Computed values

Experiment gives unstrained NbCrO4 (alloy, P42/mnm) a band gap of 2.39 eV (UV-vis diffuse reflectance). revTPSS predicts that tetragonal NbCrO<sub>4</sub> (I-4m2) ((001) plane strained biaxially by +3%, remaining dimensions unchanged) has a computed E<sub>gap</sub> of 0.26 eV.
SevenNet-l3i5 (machine-learned potential) predicts that MnP-type FeP (Pnma) (+2% biaxial strain in the (010) plane) has a total energy per atom referenced to zero strain of 6.313 meV per atom and an average of the two in-plane principal stresses (tension taken as positive) of 4.718 GPa.
PET-OMat-S (machine-learned potential) gives FeSi-type MnSi ((001) plane strained biaxially by +1%, remaining dimensions unchanged) a total energy per atom referenced to zero strain of 2.732 meV per atom and an average of the two in-plane principal stresses (tension taken as positive) of 3.701 GPa.
revPBE gives monoclinic Au<sub>2</sub>LiLa<sub>3</sub>O<sub>6</sub> (C2/m) an E<sub>form</sub> of -2.33 eV atom⁻¹.
PBEsol gives rhombohedral Sc<sub>3</sub>InO<sub>6</sub> (R-3) a ρ of 4.827 g cm⁻³, an average nearest-neighbor distance of 2.066 Å, a cell parameter a of 5.365 Å, a c-axis length of 28.62 Å and an average distance from the Sc site to its 6 nearest neighbors of 2.127 Å.
PBE gives trigonal In<sub>3</sub>PAs<sub>2</sub> (P3m1) ((0001) plane strained biaxially by +1.5%) a cell parameter a of 4.376 Å, a c-axis length of 10.47 Å, a ρ of 5.023 g cm⁻³, an average nearest-neighbor distance of 2.638 Å, a d<sub>min</sub>(P–first shell) of 2.585 Å and a longest P bond length in the first coordination shell of 2.643 Å.
revPBE gives tetragonal Co<sub>2</sub>WTi (P4/mmm) (remark: doubtful: it includes the strain energy of another functional's geometry) an E<sub>form</sub> of -0.05 eV atom⁻¹.
r2SCAN gives trigonal Mn<sub>5</sub>Mg<sub>7</sub>O<sub>12</sub> (P3m1) a net spin moment of 0.21 μB per atom.
MACE-MPA-0 (machine-learned potential) predicts that monoclinic Ge<sub>2</sub>Sb<sub>2</sub>Te<sub>5</sub> (Cm) ((001) plane strained biaxially by -2%) has a total energy per atom referenced to zero strain of 5.803 meV per atom and an average of the two in-plane principal stresses (tension taken as positive) of -1.458 GPa.
LDA predicts that layered LiCoO2 (R-3m) (+4.5% strain along [0001], no Poisson relaxation) has a computed E<sub>gap</sub> of 0.81 eV.
MACE-MPA-0 (machine-learned potential) predicts that trigonal Ga<sub>2</sub>NP (P3m1) has a volume of 16.1 Å3/atom.
PBEsol predicts that rhombohedral CdB<sub>2</sub>TiO<sub>6</sub> (R-3) has a volume of 10.1 Å3/atom.
PBEsol predicts that Ba2PbSnO6 (P4/mmm) (remark: doubtful) has an electronic DOS in a window of about ±0.2 eV centered on the Fermi energy of 0.106 states/eV per atom.
PBE predicts that rhombohedral GeSi<sub>7</sub>C<sub>8</sub> (R3m) has a volume of 10.7 Å3/atom.
rev-vdW-DF2 predicts that ReMo3Se8 (Imm2) has an electronic DOS in a window of about ±0.4 eV centered on the Fermi energy of 0.239 states/eV per atom.
In the lab, PbS (Fm-3m) shows a formation enthalpy of -98.3 kJ/mol (galena, 298.15 K). PET-OMat-S (machine-learned potential) predicts that galena (PbS) (Fm-3m) has an E<sub>form</sub> of -0.55 eV atom⁻¹.
PBE0@PBE predicts that hexagonal SnLi<sub>8</sub>O<sub>6</sub> (P6<sub>3</sub>cm) has a computed E<sub>gap</sub> of 5.02 eV.
r2SCAN gives AlB2-type NbB<sub>2</sub> a volume of 9.2 Å3/atom.
PBE gives tetragonal TiZrBa<sub>2</sub>O<sub>6</sub> (P4/mmm) (+2.4% axial strain in the [110] direction) a cell parameter a of 4.187 Å, a c-axis length of 8.179 Å, a ρ of 5.906 g cm⁻³, an average nearest-neighbor distance of 2.204 Å, a d<sub>min</sub>(O–first shell) of 1.948 Å and a longest O bond length in the first coordination shell of 2.141 Å.
PBE predicts that cubic MoCoBa<sub>2</sub>O<sub>6</sub> (Fm-3m) (remark: not the ground state; without LO-TO splitting) has a maximum zone-center phonon frequency (no LO-TO splitting) of 694 cm-1.
Experimentally, HfTiO4 (orthorhombic alpha-PbO2 type, disordered, Pbcn) has a formation enthalpy of -2034 kJ/mol (powder, 298 K, oxide-melt solution calorimetry with tabulated oxide enthalpies). MS2 predicts that HfTiO4 (P-4m2) (remark: doubtful: it includes the strain energy of another functional's geometry) has an E<sub>form</sub> of -3.35 eV atom⁻¹.
HSEsol predicts that LaCuZr2O6 (P4/mmm) has a computed E<sub>gap</sub> of 2.39 eV.
rigid-ion Morse (force field) gives cubic perovskite ZrSrO<sub>3</sub> (remark: without LO-TO splitting) a maximum zone-center phonon frequency (no LO-TO splitting) of 872 cm-1.
WC gives monoclinic Bi<sub>2</sub>RbKF<sub>8</sub> (P2/m) a computed E<sub>gap</sub> of 4.51 eV.
r2SCAN gives wurtzite MgTe (P63mc) (at 6 GPa) (remark: without LO-TO splitting) a maximum zone-center phonon frequency (no LO-TO splitting) of 307 cm-1.
PET-MAD-S 1.6 (machine-learned potential) gives ZrTiPt2Si4 (Pm) (+1.5% biaxial strain in the (010) plane) a total energy per atom referenced to zero strain of 3.257 meV per atom and an average of the two in-plane principal stresses (tension taken as positive) of 2.331 GPa.
PBE predicts that orthorhombic WHfO<sub>5</sub> (Pmn2<sub>1</sub>) ((010) plane strained biaxially by -2%) has a cell parameter a of 3.784 Å, a b-axis length of 3.986 Å, a c-axis length of 13.08 Å, a ρ of 7.447 g cm⁻³, an average nearest-neighbor distance of 1.890 Å and a d<sub>min</sub>(Hf–first shell) of 1.990 Å.
PBEsol predicts that β-quartz GeO<sub>2</sub> (remark: doubtful) has an average nearest-neighbor distance of 1.754 Å.
PBEsol gives PbSi5 (C2/m) (+2% biaxial strain in the (010) plane) a cell parameter a of 17.89 Å, a b-axis length of 3.937 Å, a c-axis length of 8.162 Å, a ρ of 4.124 g cm⁻³, an average nearest-neighbor distance of 2.409 Å and a d<sub>min</sub>(Pb–first shell) of 2.632 Å.
PBEsol predicts that antiperovskite PtCr<sub>3</sub>N (magnetic ordering: ferromagnetic) has an electronic DOS in a window of about ±0.4 eV centered on the Fermi energy of 1.233 states/eV per atom, a spin polarization P close to the Fermi level of 1.87 % and a largest atomic spin magnetic moment of 0.223 μ_B.
PET-OMat-S (machine-learned potential) gives rhombohedral CoMnC<sub>2</sub>O<sub>6</sub> (R-3) (remark: not the ground state) a volume of 10.2 Å3/atom.
PET-MAD-S 1.6 (machine-learned potential) predicts that BaHfSi3O9 (P-6c2, #188) (+1.6% biaxial strain in (0001), no Poisson relaxation) has a total energy per atom referenced to zero strain of 5.202 meV per atom and an average of the two in-plane principal stresses (tension taken as positive) of 3.540 GPa.